Computed values

Ag12CuIn3 [P4/mmm, tetragonal], +2.4% uniaxial deformation along [110]
functional: r2SCAN meta-GGA
lattice constant a: 4.207 Å
unit cell dimension c: 16.15 Å
density: 9.892 g cm⁻³
average nearest-neighbor distance ⟨dNN⟩: 2.887 Å
shortest bond length from Cu to its first coordination sphere: 2.794 Å
longest Cu bond length in the first coordination shell: 3.006 Å

NiAuSn [I4/mmm, tetragonal]
functional: MACE-MPA-0 (machine-learned potential)
remark: without LO-TO splitting
ω_max(Γ): 162 cm^-1

Ag2HgSiSTe3 [Cm, monoclinic]
functional: SevenNet-0 (machine-learned potential)
formation energy: -0.2 eV atom⁻¹

Bi3NbO7 [C2221, orthorhombic]
functional: DFT-LDA
remark: doubtful: it includes the strain energy of another functional's geometry
formation energy: -2.1 eV atom⁻¹

Sb4SSeTe4, sheet, -1% uniaxial strain along a shortest lattice vector
functional: GGA-PBEsol
remark: doubtful
EA: 4.1 eV

alpha-oxygen (O), -3% isotropic strain within the (100) plane
functional: HSE06+D3(BJ)
net spin moment: 1.0 μB per atom

Cs2HI [P4/mbm, tetragonal], +1% isotropic strain within the (001) plane
functional: r2SCAN meta-GGA
remark: doubtful
directionally averaged hole effective mass (harmonic mean): 3.305 m_e

Pb2SnZr3O9 [Cmmm]
functional: evGW@r2SCAN
absorption edge at α = 10 μm⁻¹: 3.801 eV
reflectance R at λ = 589 nm: 19.46 %
refractive index at 589 nm: 2.579
optical constant k at λ = 589 nm: 0.000
refractive index at 193 nm: 2.542
optical constant k at λ = 193 nm: 1.833

o-SiP
functional: DFT-LDA
theoretical lowest direct band-gap energy E_dir: 1.265 eV
measured: band gap = 1.71 eV

Pd7Ag4 [C2/m]
functional: SevenNet-l3i5 (machine-learned potential)
mean atomic volume: 16 A^3/atom

Hg6TeS5 [P31m, trigonal]
functional: r2SCAN meta-GGA
compression modulus: 54 GPa

Ni3Sn4 [C2/m, monoclinic], -2.4% uniaxial deformation along [100]
functional: SevenNet-l3i5 (machine-learned potential)
mean atomic volume: 18 A^3/atom
measured: unstrained Ni3Sn4 (C2/m): volume = 17.86 Å³/atom (diffraction)

Ba2HfOS3 [Immm, orthorhombic]
functional: SCAN0
theoretical energy gap: 3.5 eV

CoPt4Ni3Si4 [Pm, monoclinic]
functional: SevenNet-0 (machine-learned potential)
compression modulus: 210 GPa

Mg3PdGa2Al3 [P-62m]
functional: PET-MAD-S 1.6 (machine-learned potential)
second-order elastic constant C44: 38.13 GPa
ν (Hill average): 0.314
vL (polycrystal): 5.094 km/s
polycrystalline transverse sound velocity: 2.650 km/s
ΘD (elastic): 338.8 K

Ag4Co [Ibam], +1.5% uniaxial strain along [100], other dimensions held
functional: HSE06 hybrid DFT
theoretical energy gap: 0.0 eV

CoPd2 [Cmcm, orthorhombic]
functional: GGA-PBEsol
vL (polycrystal): 5.346 km/s
polycrystalline transverse sound velocity: 2.749 km/s
ΘD (elastic): 386.0 K

Ag2UO4 [Cmmm, orthorhombic]
functional: r2SCAN+D3(BJ)
mean atomic volume: 16 A^3/atom

MgLaPd2 [R-3m]
functional: r2SCAN-L
formation energy: -0.7 eV atom⁻¹

SnSi3O6 [R-3]
functional: r2SCAN+rVV10
remark: doubtful
electron effective mass m*: 1.97 m_e

Ni4SiGe [Pmn21, orthorhombic]
functional: r2SCAN meta-GGA
ΘD (elastic): 406.7 K

Rb2ScSbS4 [P2/m]
functional: SevenNet-0 (machine-learned potential)
lowest optical phonon frequency at Γ (imaginary shown as negative): -65.11 cm^-1

ScNb3C2P2 [P3m1, trigonal]
functional: HISS
theoretical energy gap: 0.0 eV

Pt6Ag2Zn [Fmmm], +2.4% biaxial strain in the (001) plane
functional: r2SCAN meta-GGA
mean atomic volume: 16 A^3/atom